DFT results

Cd4S2SeTe (space group #8) by optB88-vdW → computed band gap 0.3 eV
Hg2Te2Se3S (space group #8), (001) in-plane biaxial strain of -0.75% by r2SCAN+D4 → computed band gap 0.6 eV
Ag3AuSe2 (space group #167) by ωB97X → computed band gap 5.3 eV [measured: Ag3AuSe2 (I4132): band gap 0.9 eV (powder, diffuse reflectance)]
Al2AsPSe6Te2 (space group #1), cell parameters taken from Ga2AsPSe6Te2 by r2SCAN50 → computed band gap 3.1 eV
LaBr2 (space group #160), (0001) in-plane biaxial strain of +1.2% by HSE06+D3(BJ) → computed band gap 0.0 eV
LaMnSbO6 (space group #149) by PBEsol → computed band gap 1.5 eV
Pd3Ni3Cu2AuIn3 (space group #2) by r2SCAN → computed band gap 0.0 eV
LiAg2SbS4 (space group #82), uniaxial [110] strain of +1%, laterally clamped by DD-r2SCANH → computed band gap 2.3 eV
In2AlGaSe6 (space group #1) by evGW@r2SCAN → computed band gap 2.5 eV
NaLaRuH6 (space group #216), strained +4.5% in shear between [001] and [110] by HSE06 → computed band gap 3.7 eV
TiAuGa (space group #216), -3.6% equibiaxial strain in (001), other strain components zero by TASK → computed band gap 0.9 eV
Ba2Ca2Au4As3P (space group #8), external pressure of 2 GPa by HSE06 → computed band gap 0.0 eV